PBEsol run on cubic BaO3Zr (Pm-3m), at 3 GPa finished: volume per atom = 14.5 Å³ per atom; vs expt.: BaO3Zr (Pm-3m) at ambient pressure: volume 14.73 Å³/atom (diffraction)
PET-OMAD-S (machine-learned potential) run on In2PAs (P3m1) finished: volume per atom = 26.8 Å³ per atom
PBEsol run on strontium magnesium manganese oxide SrMgMn2O5 (Pmmm) (remark: not the ground state) finished: volume per atom = 11.5 Å³ per atom
PET-OMAD-S (machine-learned potential) run on gallium indium arsenide GaInAs2 (P3m1) finished: volume per atom = 25.5 Å³ per atom
SevenNet-0 (machine-learned potential) run on silver bromide AgBr (F-43m) finished: volume per atom = 31.5 Å³ per atom; vs expt.: AgBr (Fm-3m): volume 24.04 Å³/atom (diffraction)
PBEsol run on GeO4Sn (I41md), -1.5% biaxial strain in the (001) plane finished: volume per atom = 10.6 Å³ per atom
PET-OMat-S (machine-learned potential) run on AlB2-type B2Ta, -0.75% biaxial strain in the (0001) plane finished: volume per atom = 9.1 Å³ per atom; vs expt.: unstrained B2Ta (P6/mmm): volume 8.93 Å³/atom (diffraction)
PBE run on matlockite-type FIPb finished: volume per atom = 30.0 Å³ per atom; vs expt.: volume 26.33 Å³/atom (293 K, diffraction)
LDA run on B2 AlRu (Pm-3m), at 4 GPa finished: volume per atom = 12.7 Å³ per atom; vs expt.: AlRu (Pm-3m) at ambient pressure: volume 13.39 Å³/atom (diffraction)
PBE run on calcium gallium oxide CaGa4O7 (C2/c) finished: volume per atom = 14.1 Å³ per atom; vs expt.: volume 13.36 Å³/atom (diffraction)
PET-OMAD-S (machine-learned potential) run on cadmium zinc selenide CdZnSe2 (P3m1) finished: volume per atom = 25.2 Å³ per atom
vdW-DF2 run on silver lead oxide Ag2PbO2 (C2/c) finished: volume per atom = 21.0 Å³ per atom; vs expt.: volume 17.30 Å³/atom (diffraction)
WC run on barium lead zirconium oxide BaPbZr2O6 (Amm2) finished: volume per atom = 14.6 Å³ per atom
PW91 run on ZrSiGeC (R3m) finished: volume per atom = 18.8 Å³ per atom
MACE-MPA-0 (machine-learned potential) run on C15 ZrV2 (Fd-3m) finished: volume per atom = 16.6 Å³ per atom; vs expt.: volume 17.01 Å³/atom (diffraction)
PBEsol run on O4PbS (Pmn21) finished: volume per atom = 14.9 Å³ per atom